{"compound": "PbTiO3", "space_group": "I4/mcm", "method": "PBE", "formation energy [eV per atom]": -2.3, "experiment": "PbTiO3 (P4mm): formation enthalpy -1194 kJ/mol, or -2.476 eV/atom (298 K, Kubaschewski's thermochemical tables)"}
{"compound": "ordered GaSb0.75P0.25", "space_group": "P-43m, #215", "method": "LDA", "formation energy [eV per atom]": -0.1}
{"compound": "CuSc", "space_group": "Cmcm, #63", "method": "AM05", "formation energy [eV per atom]": -0.2}
{"compound": "HfLu", "space_group": "P-6m2, #187", "method": "PBE", "formation energy [eV per atom]": 0.1}
{"compound": "Zr6BiSb", "space_group": "P-6m2, #187", "method": "LDA", "remark": "doubtful: it includes the strain energy of another functional's geometry", "formation energy [eV per atom]": -0.3}
{"compound": "Sn3Si2GeO12", "space_group": "P1", "method": "SevenNet-0 (machine-learned potential)", "formation energy [eV per atom]": -1.9}
{"compound": "Zn4S3Te", "space_group": "P3m1", "method": "PBEsol", "formation energy [eV per atom]": -0.7}
{"compound": "BaFe2S3", "space_group": "Cmcm, #63", "method": "PBE", "remark": "doubtful: it includes the strain energy of another functional's geometry", "formation energy [eV per atom]": -1.0}
{"compound": "CuInGaO4", "space_group": "R3m, #160", "method": "r2SCAN", "remark": "doubtful: it includes the strain energy of another functional's geometry", "formation energy [eV per atom]": -1.5}
{"compound": "InGaO3", "space_group": "Pnma, #62", "method": "LDA", "remark": "doubtful: it includes the strain energy of another functional's geometry", "formation energy [eV per atom]": -2.0}
{"compound": "RuPdNiSi6", "space_group": "Imm2", "method": "r2SCAN", "formation energy [eV per atom]": -0.3}
{"compound": "CsGeI2Br", "space_group": "C2, #5", "method": "LDA", "remark": "doubtful: it includes the strain energy of another functional's geometry", "formation energy [eV per atom]": -1.2}
{"compound": "PbGeSe2", "space_group": "P-6m2, #187", "method": "rVV10", "formation energy [eV per atom]": -0.2}
{"compound": "YGa2InN4", "space_group": "I-4m2, #119", "method": "PET-MAD-S 1.6 (machine-learned potential)", "formation energy [eV per atom]": -0.5}
{"compound": "InGa4N3Sb2", "space_group": "Cm, #8", "method": "SevenNet-0 (machine-learned potential)", "formation energy [eV per atom]": 0.0}
{"compound": "Cd2AsBr", "space_group": "P3m1, #156", "method": "LDA", "remark": "doubtful: it includes the strain energy of another functional's geometry", "formation energy [eV per atom]": -0.3}
{"compound": "MgGeO2", "space_group": "P4/nmm, #129", "method": "LDA", "remark": "doubtful: it includes the strain energy of another functional's geometry", "formation energy [eV per atom]": -1.8}
{"compound": "ordered Sc0.5Al0.5N", "space_group": "P3m1, #156", "method": "PBE", "formation energy [eV per atom]": -1.4}
{"compound": "Sr6CN2S", "space_group": "P4/mmm, #123", "method": "PBEsol", "formation energy [eV per atom]": -0.4}
{"compound": "Ba2LaCu2BiO7", "space_group": "Pmm2, #25", "method": "PBEsol", "formation energy [eV per atom]": -2.0}
{"compound": "La4Y2O9", "space_group": "R3", "method": "r2SCAN", "formation energy [eV per atom]": -3.7}
{"compound": "ZrTaGe2Si2", "space_group": "C2, #5", "method": "rSCAN", "remark": "doubtful: it includes the strain energy of another functional's geometry", "formation energy [eV per atom]": -0.4}
{"compound": "AlB2N3", "space_group": "P3m1, #156", "method": "r2SCAN", "remark": "doubtful: it includes the strain energy of another functional's geometry", "formation energy [eV per atom]": -1.1}
{"compound": "SnSi5C6", "space_group": "P3m1, #156", "method": "SevenNet-l3i5+D3(BJ) (machine-learned potential)", "formation energy [eV per atom]": 0.0}
{"compound": "BaCaZr2O6", "space_group": "P4/mmm", "system": "started as P4/mmm (form 2)", "method": "PBE", "remark": "doubtful: it includes the strain energy of another functional's geometry", "formation energy [eV per atom]": -3.2}
{"compound": "ordered Hf0.75Zr0.25O2", "space_group": "Pmm2, #25", "method": "MACE-MPA-0 (machine-learned potential)", "formation energy [eV per atom]": -3.6}
{"compound": "FeMoPSb", "space_group": "P3m1, #156", "method": "PBEsol", "formation energy [eV per atom]": -0.2}
{"compound": "Li2GaAlGe2", "space_group": "R3m", "method": "PBEsol", "remark": "doubtful: it includes the strain energy of another functional's geometry", "formation energy [eV per atom]": -0.3}
{"compound": "BiSb3Se2Te4", "space_group": "Imm2, #44", "method": "BLYP", "remark": "doubtful: it includes the strain energy of another functional's geometry", "formation energy [eV per atom]": 0.1}
{"compound": "NbNi4", "space_group": "I4/m, #87", "method": "SevenNet-0 (machine-learned potential)", "formation energy [eV per atom]": -0.3}
{"compound": "Cu7GeO8", "space_group": "Cm, #8", "method": "SevenNet-l3i5 (machine-learned potential)", "remark": "doubtful: it includes the strain energy of another functional's geometry", "formation energy [eV per atom]": -0.5}
{"compound": "ordered ZrSn0.5Ge0.5O4", "space_group": "Cmm2, #35", "method": "MACE-MPA-0 (machine-learned potential)", "formation energy [eV per atom]": -2.6}